DFT-r2SCAN predicts that AgPdCaSi₂ [I4̄m2] has a formation energy of -0.53 eV atom⁻¹.

DFT-r2SCAN predicts that ZnMg₃CdS₂Te₃ [Cm] (remark: without LO-TO splitting) has a highest Γ-point phonon frequency of 346 cm⁻¹.

DFT-r2SCAN gives erbium orthovanadate [I4₁/a] a magnetic moment per atom of 0.50 Bohr magnetons per atom.

DFT-HSE06 gives Sn₂CdPbTe₄ [P2/m] a calculated electronic band gap of 0.00 eV.

DFT-HSE06 predicts that TaK₂SCl₅ [I4mm] (in the Rb₂TaSCl₅ lattice) has a calculated electronic band gap of 3.37 eV.

PET-OMat-S (machine-learned potential) predicts that Mo₃N₂ [R3̄c] has a C44 of 139.7 GPa, an isotropic Poisson ratio (VRH) of 0.315, a polycrystalline longitudinal sound velocity of 7.215 km s⁻¹, a S-wave velocity of the polycrystalline material of 3.752 km s⁻¹ and a Debye temperature from elastic constants of 555.0 K.

DFT-r2SCAN predicts that Zn₃Mg₂Se₃Te₂ [Cm] has a static ε_r of 8.8.

DFT-r2SCAN predicts that Ga₃PAsSb [Cm] has a hole eff. mass (directional harmonic avg.) of 0.128 m0.

DFT-HSE06 gives Ga₃InBa [I4̄m2] (remark: without LO-TO splitting) a highest Γ-point phonon frequency of 208 cm⁻¹.

r2SCAN+rVV10 gives Ba6SrCa2Zn3 [Cmm2] (+1.5% biaxial strain in the (001) plane) (remark: doubtful) a strain energy E_s of 2.041 meV/atom.

HSE06+D3 gives AgNCO [Cmcm] ((010)-plane biaxial strain: -0.8%) (remark: doubtful: it relaxed to a cell whose proportions differ from the given one's by over 8%) an average volume per atom of 15.7 Å^3/atom.

PBEsol+SOC gives Zn₃Se₂Te [C222] (remark: doubtful: it includes the strain energy of another functional's geometry) a formation energy of -0.42 eV atom⁻¹.

DFT-r2SCAN predicts that Mo₅Ti₃ [Im3̄m] has a resistivity ρ at 300 K of 23.7 μΩ·cm.

PET-OMat-S (machine-learned potential) predicts that LiHIBr [Cm] has an average volume per atom of 28.1 Å^3/atom.

DFT (LDA) gives aluminum phosphide [P4₂/mnm] (in the AlAs lattice) (remark: without LO-TO splitting) a highest Γ-point phonon frequency of 400 cm⁻¹.

LAK gives BiTaNa₂O₆ [Fm3̄m] a calculated electronic band gap of 1.68 eV.

MACE-MPA-0+D3(BJ) (machine-learned potential) predicts that Tl₃KSr₂O₄ [Cm] has a S-wave velocity of the polycrystalline material of 1.426 km s⁻¹ and a Debye temperature from elastic constants of 172.0 K.

DFT-PBEsol gives SnAlMn [Pnma] (remark: without LO-TO splitting) a highest Γ-point phonon frequency of 375 cm⁻¹.

DFT-r2SCAN predicts that In₂AlAs₂Bi [Cm] has an avg. NN distance at the Bi site (4 neighbors) of 2.833 Å.

MACE-MPA-0 (machine-learned potential) predicts that AgYSrSe₃ [Cmcm] has a formation energy of -1.52 eV atom⁻¹.

MS-B86bl gives SrCa5Se6 [C2/m] a formation energy of -2.06 eV atom⁻¹.

PET-OMat-S (machine-learned potential) predicts that Pd₃Hf [Pm3̄m] has an average volume per atom of 16.1 Å^3/atom. Measurements on Pd3Hf (P63/mmc) find a volume of 15.57 Å³/atom (diffraction).

SevenNet-0 (machine-learned potential) predicts that PdAuAgIn [P42/mmc] has a C44 of 19.73 GPa, an isotropic Poisson ratio (VRH) of 0.433, a polycrystalline longitudinal sound velocity of 3.342 km s⁻¹, a S-wave velocity of the polycrystalline material of 1.147 km s⁻¹ and a Debye temperature from elastic constants of 148.2 K.

rVV10 predicts that tin diselenide [R3̄m] has a wavenumber of the lowest-lying optical phonon at the Brillouin zone centre (negative if imaginary) of 93.98 cm⁻¹.

DFT-HSE06 predicts that MoRuSi₄C₆ [P3m1] has a calculated electronic band gap of 0.00 eV.

DFT-r2SCAN predicts that ZrTiMo2Si4 [Pm] has a formation energy of -0.53 eV atom⁻¹.

DFT-HSE06 predicts that AgKTe [P6̄m2] has a calculated electronic band gap of 1.14 eV.

DFT-PBEsol gives CoRh₄ [C2/m] an electronic DOS in a window of about ±0.4 eV centered on the Fermi energy of 1.333 states/eV per atom, a degree of spin polarisation around E_F of -6.52 % and a maximum local spin moment of 1.715 μB.

PBEsol+DMFT gives HfTi3P4 [Pm-3m] a largest local d moment surviving at long times in the paramagnet of 0.168 μB, a largest equal-time local magnetic moment of any d shell of 1.608 μB and a quasiparticle mass enhancement of 1.180.

DFT-HSE06 gives NiCo₅ [P4/mmm] (in the Rh₅Ni lattice) (remark: doubtful: the run may have ended in a false, metastable or unconverged electronic or spin state; without LO-TO splitting) a highest Γ-point phonon frequency of 261 cm⁻¹.

DFT-PBEsol gives SnCd₃Se₄ [I4̄2m] (+2% axial strain in the [100] direction) (remark: without LO-TO splitting) a highest Γ-point phonon frequency of 176 cm⁻¹.

DFT-PBEsol gives Ru₂TaZr [Fm3̄m] a wavenumber of the lowest-lying optical phonon at the Brillouin zone centre (negative if imaginary) of 147.1 cm⁻¹ and an electron mean free path at 300 K of 4.009 nm.